Computed values

Measurements on BiOI (P4/nmm) find a volume of 24.16 Å³/atom (diffraction). BiOI (space group P4/nmm) was studied in hybrid DFT (HSE06), where its average volume per atom equals 26.6 Å^3/atom.
Within r²SCAN+rVV10, the niobium lead sulfide NbPb7S2 (space group P-6m2) (wavelength: 633, thickness: 10) is found to have a minimum plasma energy over polarizations of 3.46 eV, a reflectivity at 633 nm of 67 %, a plasmonic quality factor −ε1/ε2 at 633 nm of 0.59, a L* of 84, a CIELAB a* of 1 and a CIELAB yellow-blue coordinate b* of -1.